[LDA] thallium bismuth selenide (TlBiSe2) [R-3m, No. 166] (remark: without LO-TO splitting): highest Γ-point phonon frequency = 148 cm⁻¹
[GGA-PBE] Cu2O [Pn-3m], +6.75% shear strain between [001] and [110] (remark: without LO-TO splitting): highest Γ-point phonon frequency = 614 cm⁻¹; vs expt.: unstrained Cu2O (cuprite, Pn-3m): highest zone-centre phonon 605 cm⁻¹ (single crystal, infrared reflectance with Kramers-Kronig transformation)
[PET-MAD-S 1.6+D3(BJ) (machine-learned potential)] platinum disulfide (PtS2) [P-3m1, No. 164] (remark: doubtful: it relaxed to a cell whose proportions differ from the given one's by over 8%; without LO-TO splitting): highest Γ-point phonon frequency = 352 cm⁻¹; vs expt.: PtS2 (P-3m1): highest zone-centre phonon 343 cm⁻¹ (film, Raman)
[r²SCAN] InAlSb2 [R3m, No. 160], +2.25% shear strain between [1-100] and [0001] (remark: without LO-TO splitting): highest Γ-point phonon frequency = 311 cm⁻¹
[AM05] SnSi7 [P-43m, No. 215], -0.5% biaxial strain in the (001) plane (remark: without LO-TO splitting): highest Γ-point phonon frequency = 477 cm⁻¹
[MACE-MPA-0+D3(BJ) (machine-learned potential)] MgSn3Zn2O6 [Pm, No. 6] (remark: without LO-TO splitting): highest Γ-point phonon frequency = 524 cm⁻¹
[GFN1-xTB (tight binding)] HfSi4C5 [Cm, No. 8] (remark: without LO-TO splitting): highest Γ-point phonon frequency = 818 cm⁻¹
[AM05] AuAl5S8 [F-43m, No. 216] (remark: without LO-TO splitting): highest Γ-point phonon frequency = 475 cm⁻¹
[GGA-PBEsol] TaWS4, 2D sheet, +1.5% uniaxial strain in its plane, at right angles to a shortest lattice vector (remark: without LO-TO splitting): highest Γ-point phonon frequency = 396 cm⁻¹
[GGA-PBE] scandium niobate (ScNbO4) [P-4m2, No. 115] (remark: without LO-TO splitting): highest Γ-point phonon frequency = 636 cm⁻¹
[EAM (force field)] hcp magnesium, +1.5% uniaxial strain along [11-20] (remark: without LO-TO splitting): highest Γ-point phonon frequency = 322 cm⁻¹; vs expt.: unstrained Mg (hcp, P63/mmc): highest zone-centre phonon 7.23 THz (290 K, Γ3+ mode, from force-constant fit to measured phonon data)
[PET-MAD-S 1.6 (machine-learned potential)] CsCl-type ruthenium monosilicide, at 12 GPa (remark: without LO-TO splitting): highest Γ-point phonon frequency = 288 cm⁻¹
[MEAM (force field)] osbornite (titanium nitride), +2.4% biaxial strain in the (001) plane (remark: without LO-TO splitting): highest Γ-point phonon frequency = 523 cm⁻¹
[GGA-PBE] willemite-II silicon nitride [I-43d, No. 220], +1.5% biaxial strain in the (111) plane (remark: without LO-TO splitting): highest Γ-point phonon frequency = 883 cm⁻¹; vs expt.: unstrained Si3N4 (P63/m): highest zone-centre phonon 1047 cm⁻¹ (Raman)
[MACE-MPA-0 (machine-learned potential)] LiFeN [P6_3mc, No. 186], +0.75% uniaxial strain along [0001] (remark: doubtful: it relaxed to a cell whose proportions differ from the given one's by over 8%; without LO-TO splitting): highest Γ-point phonon frequency = 433 cm⁻¹
[PET-OMat-S (machine-learned potential)] w-BN [P63mc] (remark: without LO-TO splitting): highest Γ-point phonon frequency = 1110 cm⁻¹; vs expt.: BN (hexagonal layered (h-BN), P63/mmc): highest zone-centre phonon 1365 cm⁻¹ (powder, Raman spectroscopy)
[PBE+D3(BJ)] cubic gallium arsenide, +3% biaxial strain in the (001) plane (remark: without LO-TO splitting): highest Γ-point phonon frequency = 266 cm⁻¹; vs expt.: unstrained GaAs (F-43m): highest zone-centre phonon 267.5 cm⁻¹ (zone-centre TO phonon)
[MACE-MPA-0 (machine-learned potential)] Ni2GeSi [P2_1/c, No. 14] (remark: without LO-TO splitting): highest Γ-point phonon frequency = 364 cm⁻¹
[PET-OMat-S (machine-learned potential)] WPt6Al6 [Cm] (remark: without LO-TO splitting): highest Γ-point phonon frequency = 408 cm⁻¹
[Tersoff (force field)] germanium (Ge) [Ia-3, No. 206], at 1 GPa (remark: without LO-TO splitting): highest Γ-point phonon frequency = 303 cm⁻¹; vs expt.: Ge (diamond, Fd-3m) at ambient pressure: highest zone-centre phonon 300.7 cm⁻¹ (single crystal, 298 K, Raman scattering)
[r²SCAN] InGaP2 [Pmn2_1, No. 31], -0.75% biaxial strain in the (001) plane (remark: without LO-TO splitting): highest Γ-point phonon frequency = 373 cm⁻¹; vs expt.: unstrained InGaP2 (alloy, F-43m): highest zone-centre phonon 372 cm⁻¹ (infrared transmission)
[PBEsol+D3] K6NBr3 [Fm-3m] (remark: without LO-TO splitting): highest Γ-point phonon frequency = 343 cm⁻¹
[MACE-MPA-0 (machine-learned potential)] Sr2ZrSnO6 [Fm-3m], on the lattice of Ba2ZrSnO6 (remark: without LO-TO splitting): highest Γ-point phonon frequency = 711 cm⁻¹
[PET-OMat-S (machine-learned potential)] In2GaB2P5 [R3m, No. 160] (remark: without LO-TO splitting): highest Γ-point phonon frequency = 711 cm⁻¹